First-principles data

## Mo₃S₃SeTe₂ [Cm, No. 8]
HISS results
calculated band gap: 1.3 eV

## 1:2 ordered perovskite barium calcium tantalate, under +3% shear between [11̄00] and [112̄0]
HSE results
calculated band gap: 4.8 eV

## In₃PtSn₈ [Pm3̄m, No. 221]
GGA-PBEsol results
calculated band gap: 0.0 eV

## Cs₄TlI₄Cl [I4, No. 79], uniaxially strained by +1.6% along [100]
DD-RSH-CAM results
calculated band gap: 6.2 eV

## Na₂CaHfTe₄ [P2/m, No. 10], at p = 6 GPa
revM11 results
calculated band gap: 4.9 eV

## Mn₄Ni₄BiSb₃ [P4̄3m, No. 215]
HSE results
calculated band gap: 0.0 eV

## VO₂At [Cmcm, No. 63]
HISS results
calculated band gap: 0.0 eV

## B3P2Sb [P3m1]
HISS results
calculated band gap: 0.8 eV

## Li2AgCl3 [Immm]
HSE results
calculated band gap: 4.1 eV

## Al₂ScPd₃ [P4/mmm, No. 123]
GGA-PBEsol results
calculated band gap: 0.0 eV

## B2 AuMg, +1.5% (001) biaxial strain
WC results
calculated band gap: 0.0 eV

## YNiHgGe₂ [I4̄m2, No. 119], +1.5% (001) biaxial strain
r2SCAN-L results
calculated band gap: 0.0 eV

## Hf₂GeS₄Se₂ [Cm, No. 8], uniaxially strained by -0.5% along [010]
B3LYP results
calculated band gap: 1.4 eV

## PtS2Cl2 [C2/m], +1.6% uniaxial strain along [010]
HSE06+D3 results
calculated band gap: 1.2 eV

## Pt2CuGa [P4/mmm], on the lattice of Pt2CuAl
HISS results
calculated band gap: 0.0 eV

## HfPdAgZn [F4̄3m, No. 216]
HSE results
calculated band gap: 0.0 eV

## strontium hexafluorozirconate (SrZrF₆) [Fm3̄m, No. 225]
r²SCAN results
calculated band gap: 7.8 eV

## CBiO₃ [R3̄m, No. 166]
sX-LDA results
calculated band gap: 2.1 eV

## Cu2InGaSe2Te2 [C2]
GGA-PBEsol results
calculated band gap: 0.0 eV

## Hg₂SeTe [R3m, No. 160], cell parameters taken from Cd₂SeTe
HSE results
calculated band gap: 0.0 eV

## Ge5Si3 [Amm2]
HSE results
calculated band gap: 0.8 eV

## tetragonal indium(II) telluride
HSE results
calculated band gap: 0.3 eV
experimental value: band gap 0.22 eV (polycrystal, optical absorption)

## Ag2Tl [Cm]
WC results
calculated band gap: 0.0 eV

## LaSbS₂F₂ [Pmn2₁, No. 31], +1.5% (001) biaxial strain
DD-r2SCANH results
calculated band gap: 2.9 eV